{"formula": "Si2S3O", "sg": "C2, monoclinic", "case": "(010) plane strained biaxially by +3%, remaining dimensions unchanged", "xc": "HSE", "theoretical minimum vertical band gap [eV]": 4.478, "strain energy [meV per atom]": 10.41, "average in-plane stress (σxx + σyy)/2 (tensile > 0) [GPa]": 2.525}
{"formula": "MgY2GeN4", "sg": "I-42m", "xc": "B3LYP", "theoretical minimum vertical band gap [eV]": 3.604}
{"formula": "Ga4TeSeS2", "sg": "Cm", "case": "-1% biaxial strain in the (100) plane", "xc": "HSEsol", "theoretical minimum vertical band gap [eV]": 1.903}
{"formula": "ScAl3N4", "sg": "R3m", "xc": "HSE", "theoretical minimum vertical band gap [eV]": 4.482}
{"formula": "ZnTiN2", "sg": "I-42d, tetragonal", "case": "lattice parameters set to ZnHfN2 values", "xc": "GGA-PBEsol", "theoretical minimum vertical band gap [eV]": 2.454}
{"formula": "CuBC4N4", "sg": "P-43m, cubic", "case": "-1.6% isotropic strain within the (001) plane", "xc": "evGW@r2SCAN", "theoretical minimum vertical band gap [eV]": 6.456}
{"formula": "RbInO2", "sg": "R-3m, rhombohedral", "xc": "r2SCAN+D4", "theoretical minimum vertical band gap [eV]": 2.989}
{"formula": "KLaHf2O6", "sg": "C2/m, monoclinic", "xc": "GGA-PBEsol", "theoretical minimum vertical band gap [eV]": 3.791}
{"formula": "antiperovskite Mg3NBi", "case": "at 5 GPa", "xc": "GGA-PBEsol", "theoretical minimum vertical band gap [eV]": 0.949}
{"formula": "stannite Cu2CdSiTe4", "sg": "I-42m", "case": "-2% uniaxial strain along [100]", "xc": "HSE", "theoretical minimum vertical band gap [eV]": 1.288, "strain energy [meV per atom]": 1.439, "σ (uniaxial, tension positive) [GPa]": -0.799}
{"formula": "RbAgGaF5", "sg": "Pmmm, orthorhombic", "case": "lattice parameters set to RbKGaF5 values", "xc": "HSE", "theoretical minimum vertical band gap [eV]": 5.225}
{"formula": "La2GaSbTe6", "sg": "Cm", "xc": "DFT-LDA", "remark": "doubtful: this method may have relaxed the cell to another structure than the given one", "theoretical minimum vertical band gap [eV]": 0.553}
{"formula": "Ca3AlGa2Si2NbO14", "sg": "C2", "xc": "sX-LDA", "theoretical minimum vertical band gap [eV]": 5.368}
{"formula": "wurtzite ZnSe", "sg": "P63mc, hexagonal", "case": "at 3 GPa", "xc": "PBE0", "theoretical minimum vertical band gap [eV]": 3.186, "experiment": "ZnSe (wurtzite, P63mc) at ambient pressure: band gap = 2.8 eV (300 K, direct)"}
{"formula": "MgGeS2", "sg": "R-3m, rhombohedral", "xc": "AM05", "theoretical minimum vertical band gap [eV]": 1.262}
{"formula": "Sc2BaSnO6", "sg": "R3, rhombohedral", "case": "lattice parameters set to Sc2PbSnO6 values", "xc": "DFT-LDA", "theoretical minimum vertical band gap [eV]": 2.825}
{"formula": "InSiS3", "sg": "P-31m", "xc": "DD-RSH-CAM", "theoretical minimum vertical band gap [eV]": 3.419}
{"formula": "Mg2Zn2SeTe3", "sg": "P-4m2, tetragonal", "xc": "HSE", "theoretical minimum vertical band gap [eV]": 2.531}
{"formula": "Ca4TeSeF4", "sg": "Cmmm, orthorhombic", "xc": "GGA-PBEsol", "theoretical minimum vertical band gap [eV]": 2.437}
{"formula": "MgMoO4", "sg": "Cmcm, orthorhombic", "xc": "HSE", "theoretical minimum vertical band gap [eV]": 5.468, "hole effective mass mh* harmonically averaged over directions [m_0]": 1.281, "experiment": "MgMoO4 (C2/m): band gap = 4.97 eV (single crystal, optical absorption edge)"}
{"formula": "Ga4AlSb5", "sg": "Imm2, orthorhombic", "case": "shear strain of +6.75% between the [001] and [010] directions", "xc": "B3PW91", "theoretical minimum vertical band gap [eV]": 0.806, "experiment": "Al0.2Ga0.8Sb (alloy, F-43m): band gap = 0.94 eV (300 K, cast ingot, p-type 8.6e17 to 2.8e18 cm-3, optical)"}
{"formula": "AlSiP", "sg": "R3m, rhombohedral", "xc": "PBEsol0", "theoretical minimum vertical band gap [eV]": 3.320}
{"formula": "Na3InP2", "sg": "Ibam, orthorhombic", "xc": "DSH", "theoretical minimum vertical band gap [eV]": 1.793, "experiment": "Na3InP2 (P21/c): band gap = 1.37 eV (powder, UV-Vis reflectance)"}
{"formula": "ScInN2", "sg": "R3m, rhombohedral", "case": "+1.5% axial strain along [0001] at fixed cross-section", "xc": "GGA-PBEsol", "theoretical minimum vertical band gap [eV]": 1.267}